crystal  space group  case  experiment  theory  remark  result
Pt₃CoSiGe₃  #6  -  -  MACE-MPA-0 (machine-learned potential)  -  formation energy -0.48 eV per atom
WSTe  #164  -  -  PBE+D3(BJ)  -  volume 20.7 Å³ per atom
ordered Hf₀.₅Ti₀.₅O₂  #115  -  -  GW (G₀W₀@PBE)  -  calculated smallest direct gap 3.953 eV
W₂NbTaC₄  #10  +1% biaxial strain parallel to (100)  -  PET-OMat-S (machine-learned potential)  -  energy relative to the unstrained cell 3.475 meV/atom; mean in-plane stress, positive in tension 5.074 GPa
TaGaC₂  #156  lattice parameters set to GaVC₂ values  -  revPBE  -  density of states within about 0.4 eV of the Fermi level 0.295 states/eV per atom
GeSi₁₁  #25  under uniaxial strain of +3% in the [010] direction  -  GGA-PBEsol  -  lowest optical phonon at the zone centre (negative if imaginary) 92.10 cm⁻¹
Cr₂O₃  #167  +2% biaxial strain parallel to (101̄0)  unstrained Cr2O3 (R-3c): volume = 9.64 Å³/atom (diffraction)  r2SCAN meta-GGA  -  volume 9.9 Å³ per atom
ZrCl₄  #13  at 4 gigapascals  -  HSE06@PBE  -  calculated band gap 4.70 eV
tetragonal TiBaO₃  #99  under uniaxial strain of -2% in the [100] direction  unstrained TiBaO3 (P4mm): band gap = 3.1 eV (powder, diffuse reflectance)  GW (G₀W₀@PBE)  -  calculated band gap 3.43 eV
ordered Mg₀.₇₅Zn₀.₂₅O  #221  sheared by +1.5% between the [001] and [110] axes  -  revPBE+U+D4  -  electron effective mass 0.28 electron masses
Ti₃NbO₈  #12  +2.4% biaxial strain parallel to (001)  -  PET-OMat-S (machine-learned potential)  -  volume 11.3 Å³ per atom
Y2Sc2InN5  R3m  -  -  LAK  -  calculated band gap 1.21 eV
LiZnN  F-43m  -0.8% biaxial strain in the (110) plane  -  GGA-PBEsol  -  lowest optical phonon at the zone centre (negative if imaginary) 339.5 cm⁻¹
Ga₃PAs₂  #119  -  -  PET-OMAD-S (machine-learned potential)  -  bulk modulus 69 GPa
ZnAg₂C₄N₄S₄  #15  under uniaxial strain of -0.75% in the [100] direction  -  GGA-PBEsol  -  lattice constant a 19.32 Å; lattice constant b 7.818 Å; lattice constant c 7.995 Å; density 2.835 g/cm³; mean distance to the nearest neighbour 1.526 Å; shortest distance from C to its first shell of neighbours 1.175 Å
MoTiC  #119  -  -  PET-OMat-S (machine-learned potential)  -  elastic constant C44 51.17 GPa
Al₃Ga₂InN₆  #8  sheared by +6.75% between the [010] and [100] axes  -  GGA-PBE  -  electron effective mass 0.21 electron masses
zincblende AlAs  #216  -  smallest direct gap = 3.02 eV  HSE06@PBE  -  calculated smallest direct gap 2.532 eV
FeMgCaH₆  #216  -  -  MACE-MPA-0+D3(BJ) (machine-learned potential)  -  formation energy -0.55 eV per atom
Mo₃NbS₃Se₂Te₃  #6  uniaxial ε_[100] = +2.25%, ε_⊥ = 0  -  PBE+D3(BJ)  doubtful  density of states within about 0.4 eV of the Fermi level 0.286 states/eV per atom
ordered AlAs₀.₅Sb₀.₅  #160  -  -  DFT-LDA  -  volume 25.3 Å³ per atom
M'-YTaO4  P2/c  +3% biaxial strain in the (100) plane  -  GLLB-SC  -  electron effective mass 2.43 electron masses
BiLi₂AsF₁₂  #2  -  -  HSE06@PBE  -  calculated smallest direct gap 4.947 eV
Na₄SiO₄  #2  under uniaxial strain of -2% in the [010] direction  Na4SiO4 (P-1): a = 5.576 Å (on the paper's own axes); unstrained Na4SiO4 (P-1): density = 2.5 g/cm³  GGA-PBE  -  lattice constant a 5.644 Å; lattice constant b 5.543 Å; lattice constant c 8.597 Å; density 2.578 g/cm³; mean distance to the nearest neighbour 1.963 Å; shortest distance from Na to its first shell of neighbours 2.301 Å
AlCuCs₂Cl₆  #164  -  -  DFT-LDA  doubtful  hole mass (harmonic mean over directions) 7.888 m_e
SnS₂  #227  under uniaxial strain of +1.6% in the [111] direction  -  PET-OMat-S+D3(BJ) (machine-learned potential)  -  volume 23.2 Å³ per atom
B2 AlRh  #221  -  -  r2SCAN meta-GGA  without LO-TO splitting  highest zone-center phonon 291 cm⁻¹
SnZrHfSe₆  #156  -  -  rev-vdW-DF2  doubtful: the gap is so narrow that the bands may be inverted  electron effective mass 0.41 electron masses
K₂SeBr₆  #225  -  a = 10.36 Å (K2PtCl6 type)  r2SCAN meta-GGA  -  lattice constant a 10.48 Å; density 3.668 g/cm³; mean distance to the nearest neighbour 2.829 Å; shortest distance from Se to its first shell of neighbours 2.578 Å; longest distance from Se to its first shell of neighbours 2.578 Å
ZnSbBiS  #129  at 3 gigapascals  -  LAK  -  calculated band gap 0.00 eV
NbWSi4  Amm2  -  -  optB86b-vdW  -  density of states within about 0.2 eV of the Fermi level 0.598 states/eV per atom
WC-type MoP  -  -  volume = 14.35 Å³/atom (diffraction)  GGA-PBE  -  volume 14.6 Å³ per atom